Ga5P3Se3 [I212121] by HSE => theoretical band gap 2.00 eV
CsAlI4 [Pnma] by HSEsol => theoretical min. direct gap 4.25 eV, crystal density 3.92 g/cm³, E_hull (compound itself excluded from the hull) 16 meV per atom
HfBa2O4 [#139] by HSE => theoretical min. direct gap 5.07 eV, theoretical electronic band gap Eg with SOC included 4.85 eV, crystal density 7.36 g/cm³, E_hull (compound itself excluded from the hull) -11 meV per atom
NaSbSe2 [#227] by HSE => theoretical band gap 1.51 eV; vs measured: NaSbSe2 (Fm-3m): band gap 1.3 eV (298 K, approximate)
TaLaBa2O6 [#148] by r²SCAN => net spin moment 0.00 μB per atom
Rb3NiPd2F9 [P-3m1] by PBE+U => net spin moment 0.00 μB per atom
CoSeS [#198] by GGA-PBE => net spin moment 0.31 μB per atom
Nb3Ra2KO10 [#36] by HSE => mean atomic volume 15.4 A^3/atom
AgMg2AlS4 [Pmn21] by HSE => theoretical band gap 3.79 eV
ScNiIr [Imma] by r²SCAN => bulk modulus B 198 GPa
CdHg2Tl2Te4 [#9] by r²SCAN+rVV10 => mean atomic volume 32.2 A^3/atom
ThTe2I2 [#12] by r²SCAN+D4 => net spin moment 0.00 μB per atom
double perovskite NbLa2LiO6 by HSE => theoretical min. direct gap 5.23 eV, crystal density 6.11 g/cm³, E_hull (compound itself excluded from the hull) 12 meV per atom
FeMn3Nb2 [#40] by r²SCAN => crystal density 7.84 g/cm³, E_hull (compound itself excluded from the hull) 7 meV per atom, cohesive energy of the solid 4.55 eV/atom, density of states at the Fermi level 0.82 per eV per atom
CrNaGe2S6 [#15] by GGA-PBE => formation energy per atom -0.50 eV/atom
AlCaBO4 [#1] by r²SCAN => net spin moment 0.00 μB per atom
Ga3Pt12Ba2Na2 [#12] by r²SCAN => net spin moment 0.00 μB per atom
post-perovskite dimanganese trioxide by r²SCAN => largest site-resolved magnetic moment 4.00 Bohr magnetons, volume magnetization μ0M 0.00 T, energy change from FM to the most stable non-FM ordering -45 meV per magnetic atom; vs measured: Mn2O3 (Pbca): ordered moment 4.2 μB (for Mn, 2 K, neutron powder diffraction)
BiMn2Li5P2 [#139] by r²SCAN => formation energy per atom -0.68 eV/atom
MnV2O7 [C2] by r²SCAN => largest site-resolved magnetic moment 2.40 Bohr magnetons, volume magnetization μ0M 0.00 T, energy change from FM to the most stable non-FM ordering -7 meV per magnetic atom
VNiF6 [#148] by HSE => theoretical min. direct gap 3.36 eV
Rb2SbBrCl4 [#8] by DD-RSH-CAM with spin-orbit coupling => theoretical band gap 5.51 eV
Co4FeMnSi2 [#123] by r²SCAN => mean atomic volume 10.9 A^3/atom
calcium orthoplumbate [#55] by r²SCAN => shear modulus 59 GPa, E-modulus 152 GPa